DFT results

Formula; Symmetry; System; Method; Remark; Volume [Å³ per atom]; lab value
CsLi2TaS4; I-42m; -; HSE06 hybrid DFT; -; 26.5; -
CaTl2I4; C2/m; external pressure of 3 GPa; DFT (PBEsol); -; 33.5; -
Ga2Al2P3Sb; C2; -; HSE06 hybrid DFT; -; 22.4; -
RbKHgSe; I-4m2; -; PET-OMAD-S+D3(BJ) (machine-learned potential); -; 29.6; -
TiAu4; I4/m; -; EAM (force field); -; 17.4; -
1T-TiS2; P-3m1; uniaxial strain ε = -2% along [11-20]; rVV10; -; 19.3; unstrained TiS2 (P-3m1): volume = 19.14 Å³/atom (diffraction)
Y2PdNiAl4; Amm2; -; PET-OMat-S (machine-learned potential); -; 18.6; -
Sr2Cu2ZnO2Se2; I4/mmm; -; r2SCAN meta-GGA; -; 16.8; -
WPt5; P-62m; external pressure of 6 GPa; HSE06 hybrid DFT; -; 14.8; -
NaYOsH6; F-43m; -; DFT (PBEsol); -; 9.4; -
K2PbO3; Cmc2_1; -; DFT (PBEsol); -; 18.4; K2PbO3 (P63/mcm): volume = 15.87 Å³/atom (diffraction)
AlGaP2O8; C2; -; r2SCAN+rVV10; -; 13.4; -
KRb3Cl4F4; Amm2; -; HSE06 hybrid DFT; -; 25.1; -
ScAlGe; Cmcm; -; rSCAN; -; 17.9; -
Pb3Sn2Se2Te3; R3m; -; WC; -; 31.0; -
CsAgC2; P4_2/mmc; -; r2SCAN meta-GGA; -; 30.3; -
MgHgZnCdTe4; Cm; biaxially strained by -3% in the (010) plane; GAM; -; 35.1; -
Ti2W; I4/mmm; biaxially strained by -3% in the (001) plane; EAM (force field); doubtful: it relaxed to a cell whose proportions differ from the given one's by over 8%; 17.6; -
VMoPd; P4/nmm; -; HSE06 hybrid DFT; -; 14.4; -
Au2CuSbSe4; I-42m; external pressure of 0.5 GPa; HSE06 hybrid DFT; -; 25.4; -
MoPt3Zn2; P4/mmm; -; r2SCAN meta-GGA; -; 14.5; -
ZnBi2SnO6; R3; -; SevenNet-0 (machine-learned potential); -; 14.0; -
SnGe; P-3m1; -; r2SCAN+SOC; -; 29.0; -
Cs3TlCl4; I4/mmm; -; DFT (PBEsol); -; 38.6; -
GeSi7; P-43m; -1.2% uniaxial strain along [111]; GFN1-xTB (tight binding); -; 22.1; -
Pt4NbV3; I4/mmm; -; HSE06 hybrid DFT; -; 14.4; -
Zn3SSe2; P31m; -; DFT (PBEsol); -; 21.3; -
TaPtTl; F-43m; -; PET-OMat-S (machine-learned potential); -; 21.1; -
LiRh6Si4; P-6m2; -; r2SCAN+SOC; -; 14.0; -
BaMg2AgAu; I4mm; -; DFT-LDA; -; 24.1; -
YTaO4; I41/amd; -; DFT (PBEsol); -; 14.5; YTaO4 (P2/c): volume = 12.25 Å³/atom (diffraction)
Cs2TlInCl4; P2/m; -; HSE06 hybrid DFT; -; 38.7; -